Calculations on monoclinic C12H12N4 [C2/c, monoclinic] with r2SCAN+rVV10 shifted to the HSE06 gap yield a long-wavelength refractive index of 2.09, an electronic dielectric constant of 4.38, a refractive index at 589 nm of 2.58, a long-wavelength birefringence of 0.701, a birefringence at 589 nm of 1.542 and a direct absorption onset at α = 1 μm⁻¹ of 1.88 eV.
With r2SCAN+rVV10 shifted to the HSE06 gap, we obtain for rhombohedral K3SbSe4 [R3c, rhombohedral] a long-wavelength refractive index of 2.19, an electronic dielectric constant of 4.79, a refractive index at 589 nm of 2.36, a long-wavelength birefringence of 0.001, a birefringence at 589 nm of 0.002 and a direct absorption onset at α = 1 μm⁻¹ of 2.81 eV.
With r2SCAN shifted to the HSE06 gap, we obtain for trigonal ordered Rb1.5Na0.5BeH4 [P-3m1, trigonal] a long-wavelength refractive index of 1.64, an electronic dielectric constant of 2.68, a refractive index at 589 nm of 1.67, a long-wavelength birefringence of 0.014, a birefringence at 589 nm of 0.015 and a V-number of 31.
With r2SCAN+rVV10 shifted to the HSE06 gap, we obtain for CsAuPuSe3 [Cmcm] a long-wavelength refractive index of 3.02, an electronic dielectric constant of 9.10, a refractive index at 589 nm of 2.09, a long-wavelength birefringence of 0.946, a birefringence at 589 nm of 1.282 and a direct absorption onset at α = 1 μm⁻¹ of 0.95 eV.
With r2SCAN+U shifted to the HSE06 gap, we obtain for monoclinic Ba3FeNb2O9 [C2/m, monoclinic] a long-wavelength refractive index of 2.23, an electronic dielectric constant of 4.95, a refractive index at 589 nm of 2.37, a long-wavelength birefringence of 0.038, a birefringence at 589 nm of 0.087 and a direct absorption onset at α = 1 μm⁻¹ of 2.31 eV.
With r2SCAN+rVV10 shifted to the HSE06 gap, we obtain for monoclinic Rb3Bi2USe6 [C2/m, monoclinic] a long-wavelength refractive index of 2.66, an electronic dielectric constant of 7.09, a refractive index at 589 nm of 2.82, a long-wavelength birefringence of 0.342, a birefringence at 589 nm of 0.324 and a direct absorption onset at α = 1 μm⁻¹ of 1.44 eV.
With r2SCAN shifted to the HSE06 gap, we obtain for monoclinic K3CuMg2F9 [C2/m, monoclinic] a long-wavelength refractive index of 1.41, an electronic dielectric constant of 1.99, a refractive index at 589 nm of 1.42, a long-wavelength birefringence of 0.014, a birefringence at 589 nm of 0.015 and a V-number of 120.
With r2SCAN+rVV10 shifted to the HSE06 gap, we obtain for tellurite (TeO2) a long-wavelength refractive index of 2.20, an electronic dielectric constant of 4.85, a refractive index at 589 nm of 2.29, a long-wavelength birefringence of 0.203, a birefringence at 589 nm of 0.256 and a V-number of 18. In the lab, it shows a refractive index of 2.18 (tellurite, orthorhombic, at 671 nm) and a size of the birefringence of 0.35 (tellurite, single crystal, at 671 nm). In the lab, TeO2 (alpha, tetragonal paratellurite, P41212) shows an electronic permittivity of 5.38 (single crystal, along c, 300 K, FT-IR reflectance).
With r2SCAN shifted to the HSE06 gap, we obtain for trigonal KBeAlH6 [P312, trigonal] a long-wavelength refractive index of 1.80, an electronic dielectric constant of 3.24, a refractive index at 589 nm of 1.84, a long-wavelength birefringence of 0.108, a birefringence at 589 nm of 0.126 and a V-number of 26.
With r2SCAN shifted to the HSE06 gap, we obtain for orthorhombic RbBeVO4 [Pna2_1, orthorhombic] a long-wavelength refractive index of 1.81, an electronic dielectric constant of 3.29, a refractive index at 589 nm of 1.85, a long-wavelength birefringence of 0.012, a birefringence at 589 nm of 0.014 and a V-number of 29.
Calculations on monoclinic RbUO3F [P2_1/m, monoclinic] with r2SCAN shifted to the HSE06 gap + SOC yield a long-wavelength refractive index of 1.87, an electronic dielectric constant of 3.49, a refractive index at 589 nm of 1.92, a long-wavelength birefringence of 0.086, a birefringence at 589 nm of 0.054 and a V-number of 20.
Calculations on Zr2(PO4)2(SeO4) [Cc] with r2SCAN shifted to the HSE06 gap yield a long-wavelength refractive index of 1.66, an electronic dielectric constant of 2.75, a refractive index at 589 nm of 1.68, a long-wavelength birefringence of 0.019, a birefringence at 589 nm of 0.021 and a V-number of 44.
Calculations on monoclinic TlTaOCl4 [C2, monoclinic] with r2SCAN+rVV10 shifted to the HSE06 gap yield a long-wavelength refractive index of 2.11, an electronic dielectric constant of 4.46, a refractive index at 589 nm of 2.20, a long-wavelength birefringence of 0.107, a birefringence at 589 nm of 0.143 and a V-number of 15.
Calculations on triclinic K4(H3PO4)(HSO4)2(SO4) [P1, triclinic] with r2SCAN shifted to the HSE06 gap yield a long-wavelength refractive index of 1.51, an electronic dielectric constant of 2.27, a refractive index at 589 nm of 1.51, a long-wavelength birefringence of 0.027, a birefringence at 589 nm of 0.028 and a V-number of 88.
Calculations on monoclinic Cs3YBi2S6 [C2/m, monoclinic] with r2SCAN+rVV10 shifted to the HSE06 gap yield a long-wavelength refractive index of 2.53, an electronic dielectric constant of 6.41, a refractive index at 589 nm of 2.74, a long-wavelength birefringence of 0.173, a birefringence at 589 nm of 0.245 and a direct absorption onset at α = 1 μm⁻¹ of 3.21 eV.
Calculations on monoclinic Rb2TmYS4 [P2/m, monoclinic] with r2SCAN+rVV10 shifted to the HSE06 gap yield a long-wavelength refractive index of 2.14, an electronic dielectric constant of 4.59, a refractive index at 589 nm of 2.24, a long-wavelength birefringence of 0.078, a birefringence at 589 nm of 0.098 and a V-number of 16.
With r2SCAN+rVV10 shifted to the HSE06 gap, we obtain for trigonal WMo2Se2S4 [P3m1, trigonal] a long-wavelength refractive index of 3.43, an electronic dielectric constant of 11.8, a refractive index at 589 nm of 4.38, a long-wavelength birefringence of 0.777, a birefringence at 589 nm of 1.731 and a direct absorption onset at α = 1 μm⁻¹ of 1.93 eV.
Calculations on P2O5 [Fdd2] with r2SCAN shifted to the HSE06 gap yield a long-wavelength refractive index of 1.57, an electronic dielectric constant of 2.47, a refractive index at 589 nm of 1.58, a long-wavelength birefringence of 0.046, a birefringence at 589 nm of 0.048 and a V-number of 84. In experiments on it, the refractive index is 1.578 (O-form, orthorhombic, at 589 nm, middle principal value) and the size of the birefringence is 0.044 (orthorhombic (metastable)).
With r2SCAN shifted to the HSE06 gap, we obtain for GdSb5O12 [R-3m] a long-wavelength refractive index of 1.99, an electronic dielectric constant of 3.95, a refractive index at 589 nm of 2.03, a long-wavelength birefringence of 0.005, a birefringence at 589 nm of 0.002 and a V-number of 32.
Calculations on rhombohedral Cu2O3 [R-3c, rhombohedral] with r2SCAN shifted to the HSE06 gap yield a long-wavelength refractive index of 3.75, an electronic dielectric constant of 14.1, a refractive index at 589 nm of 5.42, a long-wavelength birefringence of 0.022, a birefringence at 589 nm of 0.464 and a direct absorption onset at α = 1 μm⁻¹ of 2.22 eV.
With r2SCAN shifted to the HSE06 gap + SOC, we obtain for LiBiCdF6 [P-31c] a long-wavelength refractive index of 1.65, an electronic dielectric constant of 2.74, a refractive index at 589 nm of 1.68, a long-wavelength birefringence of 0.002, a birefringence at 589 nm of 0.002 and a V-number of 34.
Calculations on alpha-LiGaO2 [R-3m, rhombohedral] with r2SCAN shifted to the HSE06 gap yield a long-wavelength refractive index of 1.82, an electronic dielectric constant of 3.30, a refractive index at 589 nm of 1.84, a long-wavelength birefringence of 0.054, a birefringence at 589 nm of 0.057 and a V-number of 58. In the lab, LiGaO2 (Pna21) shows a refractive index of 1.6955 (single crystal, at 2600 nm, least principal value) and an electronic permittivity of 3.027 (along a, ellipsometry).
Calculations on rhombohedral IrS2Br [R-3m, rhombohedral] with r2SCAN shifted to the HSE06 gap yield a long-wavelength refractive index of 3.39, an electronic dielectric constant of 11.5, a refractive index at 589 nm of 4.70, a long-wavelength birefringence of 1.321, a birefringence at 589 nm of 3.303 and a direct absorption onset at α = 1 μm⁻¹ of 2.10 eV.
Calculations on trigonal ScAlIrO6 [P-31c, trigonal] with r2SCAN shifted to the HSE06 gap yield a long-wavelength refractive index of 2.76, an electronic dielectric constant of 7.60, a refractive index at 589 nm of 3.63, a long-wavelength birefringence of 0.199, a birefringence at 589 nm of 0.726 and a direct absorption onset at α = 1 μm⁻¹ of 1.79 eV.
With r2SCAN shifted to the HSE06 gap, we obtain for Na2Zn3Cl8 [R-3m] a long-wavelength refractive index of 1.75, an electronic dielectric constant of 3.06, a refractive index at 589 nm of 1.78, a long-wavelength birefringence of 0.019, a birefringence at 589 nm of 0.021 and a V-number of 43.
With r2SCAN+rVV10 shifted to the HSE06 gap, we obtain for monoclinic AgAsSe3F6 [C2/m, monoclinic] a long-wavelength refractive index of 2.03, an electronic dielectric constant of 4.11, a refractive index at 589 nm of 2.12, a long-wavelength birefringence of 0.186, a birefringence at 589 nm of 0.210 and a V-number of 13.
With r2SCAN+U shifted to the HSE06 gap, we obtain for Y3MoO7 [C2221] a long-wavelength refractive index of 2.18, an electronic dielectric constant of 4.75, a refractive index at 589 nm of 2.17, a long-wavelength birefringence of 0.094, a birefringence at 589 nm of 0.196 and a direct absorption onset at α = 1 μm⁻¹ of 1.93 eV.
Calculations on W3Te4Se2 [P3m1] with r2SCAN shifted to the HSE06 gap + SOC yield a long-wavelength refractive index of 3.69, an electronic dielectric constant of 13.6, a refractive index at 589 nm of 4.09, a long-wavelength birefringence of 0.810, a birefringence at 589 nm of 0.829 and a direct absorption onset at α = 1 μm⁻¹ of 1.20 eV.
Calculations on RbCe2Br7 [Cmmm] with r2SCAN+U shifted to the HSE06 gap yield a long-wavelength refractive index of 1.70, an electronic dielectric constant of 2.89, a refractive index at 589 nm of 1.73, a long-wavelength birefringence of 0.038, a birefringence at 589 nm of 0.042 and a V-number of 38.
With r2SCAN+rVV10 shifted to the HSE06 gap, we obtain for K3Ba2PaS6 [C2/m] a long-wavelength refractive index of 2.05, an electronic dielectric constant of 4.22, a refractive index at 589 nm of 2.15, a long-wavelength birefringence of 0.069, a birefringence at 589 nm of 0.083 and a V-number of 15.
Calculations on C34H28O2 [P-1] with r2SCAN+rVV10 shifted to the HSE06 gap yield a long-wavelength refractive index of 1.80, an electronic dielectric constant of 3.23, a refractive index at 589 nm of 1.85, a long-wavelength birefringence of 0.183, a birefringence at 589 nm of 0.207 and a V-number of 22.
Calculations on monoclinic Au2SiTe3 [Cc, monoclinic] with r2SCAN+rVV10 shifted to the HSE06 gap yield a long-wavelength refractive index of 3.63, an electronic dielectric constant of 13.2, a refractive index at 589 nm of 4.76, a long-wavelength birefringence of 0.405, a birefringence at 589 nm of 0.749 and a direct absorption onset at α = 1 μm⁻¹ of 1.44 eV.